Task: estimate the PET-MAD-S 1.6 (machine-learned potential) result for germanium-I.
Answer: B0 60 GPa
In experiments on it, the bulk modulus is 77 GPa (experimental reference value).

Q: What does HSE06 give for a neutral F interstitial in graphite (C) [P63/mmc] (48-atom cell) (remark: doubtful)?
A: The total spin moment per cell is 0.000 μ_B and the maximum local spin moment is 0.000 μ_B.

Task: estimate the HSE06@PBE result for N substituting for O (next to 2 Mg and 2 Zn) in MgZn2O3 [Cmc21] (5.56% N) (remark: doubtful).
Answer: calculated largest spacing between adjacent energy levels near the Fermi level 1.414 eV
Experimentally, MgZn2O3 (alloy, P63mc) has a band gap of 3.99 eV (film, optical transmission).

Task: estimate the rev-vdW-DF2 result for the Sb_Si defect in CrSiTe₃ (chromium silicon tritelluride) [R3̄, No. 148] (1 in 6) (remark: doubtful: the moment doesn't fit the electron count, so bands are partly filled on this k-mesh).
Answer: calculated highest occupied to lowest unoccupied eigenvalue gap 0.000 eV